Computed values

formula & symmetry & functional & modulus of rigidity [GPa] & Young's modulus [GPa] & expt. \\
\hline
HfO$_2$ (hafnium oxide) & C2/m, no. 12 & r2SCAN & 56 & 151 & HfO2 (P21/c): shear modulus = 109.2 GPa (powder, sonic resonance at room temperature), Young's modulus = 283.6 GPa (powder, sonic resonance at room temperature) \\
InBi (indium bismuthide) & P4/nmm, no. 129 & r2SCAN+rVV10 & 17 & 45 & - \\
Bi$_3$Ho$_8$O$_8$Te & C2/m, no. 12 & r2SCAN & 38 & 98 & - \\
B$_4$N$_3$TaTi$_4$ & P$\bar{3}$m1, no. 164 & PBEsol & 216 & 521 & - \\
Ru2AlGe & Fm-3m & r2SCAN & 113 & 293 & - \\
Ga$_3$KP$_4$Zn & R3m, no. 160 & PBEsol & 37 & 93 & - \\
Cs$_3$PO$_4$ (cesium phosphate) & Pnma, no. 62 & r2SCAN & 13 & 35 & - \\
LiN$_8$Ti$_6$ & Fm$\bar{3}$m, no. 225 & r2SCAN & 201 & 483 & - \\
TlPb6BiNiSi6O21 & R3c & r2SCAN & 29 & 72 & - \\
BePdV$_6$ & Pm$\bar{3}$, no. 200 & r2SCAN & 85 & 216 & - \\
Al$_2$As$_4$MgSi & I$\bar{4}$, no. 82 & r2SCAN & 38 & 98 & - \\
Ga8Sn3Te17 & Pm & r2SCAN+rVV10 & 13 & 32 & - \\
cubic Dy$_3$PbB & Pm$\bar{3}$m & PBEsol & 50 & 120 & - \\
Na2Pt3Sb2O12 & P-1 & r2SCAN+rVV10 & 40 & 102 & - \\
Cu4Ni3MoO8 & R-3m & r2SCAN & 43 & 118 & - \\
Al$_2$HfMn$_2$N$_4$O & R$\bar{3}$m, no. 166 & r2SCAN & 86 & 224 & - \\
BeCoZr & P6$_3$/mmc, no. 194 & r2SCAN+rVV10 & 45 & 120 & - \\
ordered Sn$_{0.3}$Ge$_{0.5}$Si$_{0.2}$O$_2$ & P2, no. 3 & r2SCAN & 137 & 346 & - \\
CdCu$_2$GeS$_2$Te$_2$ & C2, no. 5 & r2SCAN & 26 & 67 & - \\
Ge$_2$Ir$_4$P$_{10}$Yb & C2/m, no. 12 & r2SCAN & 116 & 283 & - \\
D022 hafnium trialuminide & - & r2SCAN & 94 & 221 & - \\
Be5Ga2N2S5 & R3m & r2SCAN & 80 & 197 & - \\
C$_3$Ti$_2$V & Immm, no. 71 & r2SCAN & 210 & 505 & - \\
CN$_2$OY$_4$ & R$\bar{3}$m, no. 166 & PBEsol & 88 & 219 & - \\
CuNb$_3$ & Pm$\bar{3}$n, no. 223 & r2SCAN & 71 & 188 & - \\
Mg$_4$N$_9$Ti$_5$ & C2/m, no. 12 & r2SCAN & 179 & 426 & - \\
CaSe$_4$Y$_3$ & Pm$\bar{3}$m, no. 221 & r2SCAN & 44 & 110 & - \\
N$_5$Ti$_3$ & P4/mmm, no. 123 & PBEsol & 99 & 256 & - \\
RbBaP & P63/mmc & r2SCAN+rVV10 & 20 & 50 & - \\
Sn5Sb6 & Cmmm & r2SCAN & 28 & 71 & - \\
As$_2$Ti$_5$Zr$_4$ & Pbam, no. 55 & LDA & 60 & 157 & - \\
In$_{11}$N$_{12}$Y & Cmc2$_1$, no. 36 & r2SCAN+rVV10 & 52 & 138 & - \\